First-principles data

Task: estimate the PET-OMat-S (machine-learned potential) result for the Nb-Re compound Nb$_5$Re$_2$ (space group R$\bar{3}$m).
Answer: bulk modulus B 222 GPa

Task: estimate the r²SCAN result for the Ti-Sn compound Ti$_2$Sn (space group P6$_3$/mmc) (biaxially strained by -2.4% in the (10$\bar{1}$0) plane).
Answer: volume 17.6 A^3/atom
Experiment gives unstrained Ti2Sn (P63/mmc) a volume of 17.81 Å³/atom (diffraction).

Task: estimate the r²SCAN result for CdGePSb (space group Cc) (P1-type order, 67% pairs of dissimilar atoms).
Answer: density 5.261 g/cm³ and nearest-neighbor distance averaged over all atoms 2.479 angstrom

Q: What does r²SCAN give for the Mn-Co-Ga compound MnCo$_3$Ga$_2$ (space group P$\bar{3}$m1) (+2.4% [1$\bar{1}$00] uniaxial strain, lateral dimensions fixed)?
A: The density of electronic states g(E) within roughly 0.4 eV on either side of the Fermi level is 0.635 states/eV per atom, the largest local magnetic moment (spin contribution) is 3.316 μB, the strain-induced change in total energy is 6.571 meV atom⁻¹ and the tension-positive uniaxial stress is 7.266 GPa.

Q: What does PBEsol give for the Ti-Ga compound Ti$_3$Ga (space group I4/mmm) (biaxially strained by +3% in the (001) plane)?
A: The density of electronic states g(E) within roughly 0.2 eV on either side of the Fermi level is 1.066 states/eV per atom, the ⟨v$_F$⟩ is 2.314 10⁵ m/s, the strain-induced change in total energy is 16.75 meV atom⁻¹ and the mean biaxial stress (tension positive) is 5.614 GPa.

Task: estimate the optPBE-vdW result for Y9ZnGa2 (space group Cmmm).
Answer: density of electronic states g(E) within roughly 0.4 eV on either side of the Fermi level 1.191 states/eV per atom

Q: What does r2SCAN+D3(BJ) give for C$_{16}$H$_{11}$ClO (space group P1)?
A: The reciprocal of the direction-averaged inverse hole effective mass is 2.614 mₑ.

Q: What does PET-MAD-S 1.6 (machine-learned potential) give for Cu2ZnGeS4 (space group P1)?
A: The energy difference ΔE with respect to the I$\bar{4}$2m ordered configuration is 6.121 meV atom⁻¹.

Q: What does PET-OMat-S+D3(BJ) (machine-learned potential) give for Mg4S2I3Br (space group Cm)?
A: The VRH shear modulus G is 14.67 GPa, the E$_{VRH}$ is 37.70 GPa and the Poisson's ratio (Hill) is 0.284.

Task: estimate the r2SCAN+rVV10 result for BaMg$_3$O$_4$ (barium magnesium oxide) (space group Cmmm).
Answer: CBM effective mass 0.32 mₑ

Task: estimate the PBEsol result for Cs$_2$PdNiH$_6$ (cesium palladium nickel hydride) (space group P$\bar{3}$m1) (remark: without LO-TO splitting).
Answer: maximum zone-center phonon frequency (no LO-TO splitting) 1511 cm⁻¹

Q: What does r²SCAN give for the Zr-Mn-Ni compound Zr$_8$MnNi (space group C2/m)?
A: The volume is 20.4 A^3/atom.

Task: estimate the r²SCAN result for Sc$_4$AsTe$_4$ (space group I4/m).
Answer: density 5.222 g/cm³, nearest-neighbor distance averaged over all atoms 2.763 angstrom, lattice constant a 9.066 angstrom, c 5.921 angstrom and mean bond length between the Te site and its 5 nearest neighbours 2.966 angstrom

Task: estimate the HSEsol result for L12 Pd$_3$Ti (space group Pm$\bar{3}$m) (biaxially strained by -3% in the (111) plane).
Answer: calculated energy band gap 0.00 eV

Task: estimate the PBEsol result for MoCo3Si5 (space group I-4m2).
Answer: density of electronic states g(E) within roughly 0.2 eV on either side of the Fermi level 0.313 states/eV per atom, VRH shear modulus G 86.07 GPa, E$_{VRH}$ 226.1 GPa, elastic stiffness coefficient c$_{11}$ 331.9 GPa, elastic stiffness coefficient c$_{12}$ 125.7 GPa and elastic stiffness coefficient c$_{13}$ 151.7 GPa

Task: estimate the r²SCAN result for guanajuatite (bismuth selenide).
Answer: CBM effective mass 0.30 mₑ
As measured, Bi2Se3 (R-3m) has an electron mass of 0.155 m_e.

Task: estimate the revTPSS result for Mo2PtS6 (space group P-3m1) (on the lattice of Zr2PtS6).
Answer: density of electronic states g(E) within roughly 0.2 eV on either side of the Fermi level 0.555 states/eV per atom

Task: estimate the r²SCAN result for Hg2Cd2S2TeSe (space group P1).
Answer: volume 29.0 A^3/atom

Task: estimate the HSE06 result for MnTl$_2$SiS$_4$ (space group I$\bar{4}$2m).
Answer: volume 24.5 A^3/atom

Q: What does GAM give for Ag2O (space group Imma) (remark: doubtful: it relaxed to a cell whose proportions differ from the given one's by over 8%)?
A: The volume is 19.8 A^3/atom.
Experimentally, Ag2O (Pn-3m) has a volume of 17.98 Å³/atom (diffraction).

Q: What does PBEsol give for Pt$_2$SnSi (platinum tin silicide) (space group P2$_1$/m)?
A: The mean bond length between the Sn site and its 8 nearest neighbours is 2.959 angstrom.

Q: What does PBEsol give for Tl$_2$ZnSnSe$_4$ (thallium zinc tin selenide) (space group I$\bar{4}$2m)?
A: The VRH shear modulus G is 15.38 GPa, the E$_{VRH}$ is 39.67 GPa, the elastic stiffness coefficient c$_{11}$ is 48.20 GPa, the elastic stiffness coefficient c$_{12}$ is 19.68 GPa and the elastic stiffness coefficient c$_{13}$ is 18.42 GPa.

Q: What does BLYP give for the Sc-Hf-Au compound ScHfAu$_4$ (space group C2/m) (remark: doubtful: it includes the strain energy of another functional's geometry)?
A: The E$_f$ is -0.69 eV per atom.

Task: estimate the r2SCAN+D3(BJ) result for SbS (space group P6$_3$mc) (remark: doubtful).
Answer: density of electronic states g(E) within roughly 0.2 eV on either side of the Fermi level 0.703 states/eV per atom and ⟨v$_F$⟩ 5.139 10⁵ m/s